DFT-r2SCAN run on Ni₇Sr₈H₂₄ (#221) finished: bulk modulus = 67 GPa
DFT-r2SCAN run on NiWB₂ (#12) finished: bulk modulus = 307 GPa
r2SCAN+rVV10 run on Sc₅Cu₉Se₁₂ (#6) finished: bulk modulus = 74 GPa
DFT-PBEsol run on PdNa₂S₂ (#36) finished: bulk modulus = 42 GPa
DFT-r2SCAN run on CuInAs2Se6 (P31c) finished: bulk modulus = 21 GPa
r2SCAN+U run on Ta₂Ni₄O₉ (#165) finished: bulk modulus = 192 GPa
r2SCAN+U run on hexagonal FeGdO₃ (#185) finished: bulk modulus = 163 GPa [lab value: FeGdO3 (orthorhombic perovskite, Pnma): bulk modulus 182.9 GPa (single crystal, high-pressure single-crystal X-ray diffraction)]
DFT-r2SCAN run on Mn₄NiN₅ (#87) finished: bulk modulus = 233 GPa